monoclinic ordered SnS0.25Se1.75 in C2, #5 by DFT-LDA (remark: doubtful: it relaxed to a cell whose proportions differ from the given one's by over 8%) -> formation energy -0.2 eV per atom
hexagonal TiMoGe (titanium molybdenum germanide) in P-62m, #189 by GGA-PBEsol -> formation energy -0.5 eV per atom
tetragonal tungsten triselenide in P4/nmm, #129 by GGA-PBE -> formation energy 0.1 eV per atom
orthorhombic Co-Cu compound CoCu in Pmm2, #25 by MACE-MPA-0 (machine-learned potential) -> formation energy 0.1 eV per atom
L12 ThRh3 by SevenNet-0 (machine-learned potential) -> formation energy -0.7 eV per atom; vs observed: formation enthalpy = -241 kJ/mol (high-temperature direct synthesis calorimetry)
orthorhombic Sr4La2Mn6O13 (strontium lanthanum manganese oxide) in Fmmm, #69 by PBE+U -> formation energy -2.6 eV per atom
orthorhombic CuBrCl in Imm2, #44 by DFT-LDA (remark: doubtful) -> formation energy -0.5 eV per atom
orthorhombic VNbCN in Pmm2, #25 by GGA-PBE -> formation energy -0.7 eV per atom
monoclinic Y2HfTiO7 (yttrium hafnium titanium oxide) in Cm, #8 by MACE-MPA-0 (machine-learned potential) -> formation energy -3.6 eV per atom
orthorhombic PbCP2H5I3 in Amm2, #38 by GGA-PBEsol (remark: doubtful: it includes the strain energy of another functional's geometry) -> formation energy 0.0 eV per atom
cubic Mg3Sb2P4 in P-43m, #215 by MACE-MPA-0 (machine-learned potential) -> formation energy -0.2 eV per atom
WCr2B3 in Amm2 by GGA-PBE -> formation energy -0.5 eV per atom